Calculated properties

Within DFT (LDA), Ba2CaTe3 (space group P-3m1) is found to have an average volume per atom of 36.9 Å³ per atom.
Within HSE12, V5Ag (space group P2/m) is found to have an average volume per atom of 13.7 Å³ per atom.
Ca2MgN6C6O6 (space group R-3) was studied in DFT-PBEsol, where its average volume per atom equals 10.0 Å³ per atom.
Hg3STe2 (space group C2) was studied in DFT-r2SCAN, where its average volume per atom equals 30.8 Å³ per atom.
Within DFT-r2SCAN, BaLaCoSe4 (space group I4mm) is found to have an average volume per atom of 25.9 Å³ per atom.
Within DFT-r2SCAN, AgGa2AsTe2 (space group I-4m2) is found to have an average volume per atom of 27.9 Å³ per atom.
Within DFT-r2SCAN, CuIn2AsS2 (space group I-4m2) is found to have an average volume per atom of 23.5 Å³ per atom.
ZnGa2O4 (space group Cmcm) was studied in MACE-MPA-0 (machine-learned potential), where its average volume per atom equals 9.9 Å³ per atom.
L10 AuCu (space group P4/mmm) (+1% uniaxial deformation along [110]) was studied in TPSS, where its average volume per atom equals 14.5 Å³ per atom. Experiment gives unstrained AuCu (P4/mmm) a volume of 14.39 Å³/atom (diffraction).
Ta2W2Co (space group I4/mmm) was studied in r²SCAN+rVV10 (remark: not the ground state), where its average volume per atom equals 15.7 Å³ per atom.
Within DFT-PBEsol, YSc2S3 (space group P-3m1) is found to have an average volume per atom of 18.1 Å³ per atom.
YLuNb2O8 (space group C2) was studied in DFT-r2SCAN, where its average volume per atom equals 12.1 Å³ per atom.